Computed values

According to HSE06, S-site Bi (next to 3 Cd and 1 Mg) in monoclinic Cd3HgMg2S6 [Cm] (site fraction 1/18) (remark: doubtful) has a computed maximum bandgap in the neighbourhood of the Fermi energy of 0.438 eV and a computed energy of the lowest unoccupied state relative to the highest occupied state of 0.438 eV.
At the HSE06 level, Te-site As (site 3 of 8) in trigonal Cd7Te8Zn [P3m1] (site fraction 1/24) (remark: doubtful) shows a computed maximum bandgap in the neighbourhood of the Fermi energy of 1.426 eV.
In experiments on undoped PbSnO3 (Fd-3m), the band gap is 2.8 eV (powder, UV-vis diffuse reflectance). According to HSE06, N substituting for O (site 1 of 3) in PbSnO3 [C2/c] (1 in 24) (remark: doubtful) has a computed maximum bandgap in the neighbourhood of the Fermi energy of 1.486 eV.
In the lab, undoped O4SiZr (body-centred tetragonal, I41/amd) shows a band gap of 6.5 eV (approximate experimental value). According to PBEsol, O-site Se in tetragonal O4SiZr [I41/amd] (site fraction 1/32) (remark: doubtful: the cell isn't fully relaxed) has a computed maximum bandgap in the neighbourhood of the Fermi energy of 3.178 eV and a computed energy of the lowest unoccupied state relative to the highest occupied state of 3.178 eV.
At the r²SCAN level, Rh substituting for Pt in Sr3ZnPtO6 [R-3c] (1 in 4) shows a computed maximum bandgap in the neighbourhood of the Fermi energy of 2.653 eV.
At the r²SCANh level, rhombohedral AsInSeZn [R3m] shows a computed maximum bandgap in the neighbourhood of the Fermi energy of 1.087 eV and a computed energy of the lowest unoccupied state relative to the highest occupied state of 1.087 eV.
According to B3LYP, a neutral Li interstitial in Li2MgTiO4 [I-4m2] (40-atom cell) has a computed maximum bandgap in the neighbourhood of the Fermi energy of 3.170 eV and a computed energy of the lowest unoccupied state relative to the highest occupied state of 0.000 eV.
At the HSE06 level, Ca-site Sb in orthorhombic B4CaO7 [Pmn21] (site fraction 1/4) shows a computed maximum bandgap in the neighbourhood of the Fermi energy of 3.612 eV, a computed energy of the lowest unoccupied state relative to the highest occupied state of 1.519 eV, a net μ_spin per cell of 1 μ_B and a largest on-site spin moment of 0.262 μ_B.
According to DSH, Pd-site Ag in monoclinic O5PdSe2 [C2/c] (site fraction 1/4) (remark: doubtful) has a computed maximum bandgap in the neighbourhood of the Fermi energy of 3.391 eV.
At the HISS level, a neutral missing Cd atom (site 1 of 4) in rhombohedral Cd4S4Se3Zn3 [R3m] (42-atom supercell) (remark: doubtful: the moment doesn't fit the electron count, so bands are partly filled on this k-mesh) shows a computed maximum bandgap in the neighbourhood of the Fermi energy of 1.482 eV, a computed energy of the lowest unoccupied state relative to the highest occupied state of 0.000 eV, a net μ_spin per cell of 1 μ_B and a largest on-site spin moment of 0.579 μ_B.
According to r²SCAN0, a neutral Ge-on-C antisite (site 1 of 2) in 4H-CGe [P63mc] (32-atom supercell) has a computed maximum bandgap in the neighbourhood of the Fermi energy of 2.641 eV and a computed energy of the lowest unoccupied state relative to the highest occupied state of 2.641 eV.
Experimentally, undoped GeMgO3 (Pbca) has an optical gap of 5.68 eV (polycrystal, 295 K, diffuse reflectance). According to DD-RSH-CAM, Ge-site Nb in post-perovskite GeMgO3 [Cmcm] (site fraction 1/6) (remark: doubtful) has a computed maximum bandgap in the neighbourhood of the Fermi energy of 3.346 eV.